Computed values

compound  symmetry  system  theory  remark  result  experiment
Co₂ZrLaGe₂  P3̄m1, No. 164  -  HSEsol  -  N(E) within ~0.2 eV of EF 0.397 states/eV per atom  -
Hf₂CSe  P6₃/mmc, No. 194  -  SCAN  -  N(E) within ~0.2 eV of EF 0.169 states/eV per atom  -
ordered Hf₀.₅Zr₀.₅W₂  F4̄3m, No. 216  -  mBEEF  -  N(E) within ~0.2 eV of EF 0.426 states/eV per atom  -
SnPtLa  P6̄m2, No. 187  -3.6% (112̄0) biaxial strain  r2SCAN meta-GGA  -  N(E) within ~0.2 eV of EF 0.371 states/eV per atom; ⟨vF⟩ 5.243 10⁵ m/s; mean in-plane stress σ∥ (positive = tensile) -4.363 GPa  -
Ni₆GeAs  P4/mmm, No. 123  -  SCAN  -  N(E) within ~0.2 eV of EF 0.611 states/eV per atom  -
GaCu₂Mn  Fm3̄m, No. 225  -  HSEsol  -  N(E) within ~0.2 eV of EF 0.251 states/eV per atom; spin polarization near the Fermi level -14.58 %; Hill-averaged shear modulus GH 43.60 GPa; VRH-averaged elastic modulus E 116.6 GPa; elastic stiffness c11 133.2 GPa; elastic stiffness c12 112.1 GPa  -
MoCo3  I4/mmm  on the lattice of MoPt3  r2SCAN meta-GGA  doubtful  N(E) within ~0.2 eV of EF 0.945 states/eV per atom; ⟨vF⟩ 2.501 10⁵ m/s; spin polarization near the Fermi level -27.58 %; maximum spin magnetic moment on a single atom 1.859 μB  -
face-centered cubic iridium  -  +0.8% axial strain in the [110] direction  DFT (PBEsol)  -  N(E) within ~0.2 eV of EF 0.905 states/eV per atom; ⟨vF⟩ 7.950 10⁵ m/s; ħω_p (directional average) 10.70 eV; direction-averaged ρλ 3.687 10⁻¹⁶ Ω m²; strain energy per atom 1.727 meV atom⁻¹; σ_uniaxial (tensile > 0) 4.838 GPa  Ir (Fm-3m): product of resistivity and mean free path = 3.8 10⁻¹⁶ Ω m² (film, 295 K, by Fuchs' model, Fuchs-Sondheimer fit of resistivity against thickness)
VRuIrPt  Pmmm  on the lattice of VFeIrPt  DFT (PBEsol)  -  N(E) within ~0.2 eV of EF 0.572 states/eV per atom; ⟨vF⟩ 4.723 10⁵ m/s  -
In₄AuPd  P4/mmm, No. 123  -  OFR2  -  N(E) within ~0.2 eV of EF 0.337 states/eV per atom  -
Al₄Cu₂AgIr  P3m1, No. 156  -  DFT (PBEsol)  -  N(E) within ~0.2 eV of EF 0.233 states/eV per atom; Hill-averaged shear modulus GH 50.41 GPa; VRH-averaged elastic modulus E 134.7 GPa; elastic stiffness c11 219.4 GPa; elastic stiffness c12 111.2 GPa; elastic stiffness c13 81.32 GPa  -
CoGa2  P4/mmm  +1% biaxial strain in the (110) plane  DFT (PBEsol)  -  N(E) within ~0.2 eV of EF 0.547 states/eV per atom; ⟨vF⟩ 5.293 10⁵ m/s; ħω_p (directional average) 5.839 eV; direction-averaged ρλ 9.123 10⁻¹⁶ Ω m²; strain energy per atom 2.155 meV atom⁻¹; mean in-plane stress σ∥ (positive = tensile) 2.326 GPa  -
AgY₂Mg  Fm3̄m, No. 225  -  HSE12s  -  N(E) within ~0.2 eV of EF 0.751 states/eV per atom; ⟨vF⟩ 4.687 10⁵ m/s  -
NbW3TiC5  P3m1  -  DFT-LDA  -  N(E) within ~0.2 eV of EF 0.510 states/eV per atom; maximum spin magnetic moment on a single atom 0.000 μB  -
LiPtF6  R-3  -  HSE12  -  N(E) within ~0.2 eV of EF 0.608 states/eV per atom  -
titanium aluminide  P4/mmm, No. 123  -  OFR2  -  N(E) within ~0.2 eV of EF 0.860 states/eV per atom  -
AlTiRu  I4mm, No. 107  +6.75% shear deformation between [110] and [001]  DFT (PBEsol)  -  N(E) within ~0.2 eV of EF 1.193 states/eV per atom; ⟨vF⟩ 1.920 10⁵ m/s; maximum spin magnetic moment on a single atom 0.000 μB; strain energy per atom 19.60 meV atom⁻¹; shear stress 6.068 GPa  -
SnAuSb₂  Cmmm, No. 65  -  AM05  -  N(E) within ~0.2 eV of EF 0.459 states/eV per atom; ⟨vF⟩ 9.399 10⁵ m/s  -
TaNi3Al2  P4/mmm  on the lattice of TaIr3Al2  DFT-LDA  -  N(E) within ~0.2 eV of EF 0.794 states/eV per atom  -
AlTiC₂  P3m1, No. 156  in the WAlC₂ lattice  r2SCAN meta-GGA  doubtful: two programs disagree under PBEsol  N(E) within ~0.2 eV of EF 0.602 states/eV per atom; maximum spin magnetic moment on a single atom 0.444 μB; ħω_p (directional average) 2.075 eV; ωp (basal plane) 2.199 eV; free-carrier plasma energy in the c direction 1.802 eV; direction-averaged ρλ 22.93 10⁻¹⁶ Ω m²  -
In₃Rh₂  P3̄m1, No. 164  -1.6% axial strain in the [0001] direction  DFT (PBEsol)  -  N(E) within ~0.2 eV of EF 0.652 states/eV per atom; strain energy per atom 3.198 meV atom⁻¹; σ_uniaxial (tensile > 0) -3.542 GPa  -
Cr₂Ba₂OSe₂F₂  I4/mmm, No. 139  -  r2SCAN meta-GGA  not the ground state  N(E) within ~0.2 eV of EF 0.298 states/eV per atom; spin polarization near the Fermi level 100 %  -
LaCa  P6̄m2, No. 187  -  DFT-LDA  -  N(E) within ~0.2 eV of EF 1.445 states/eV per atom; ⟨vF⟩ 2.594 10⁵ m/s  -
Hf₂CB  I4₁/amd, No. 141  -  TM  -  N(E) within ~0.2 eV of EF 0.324 states/eV per atom  -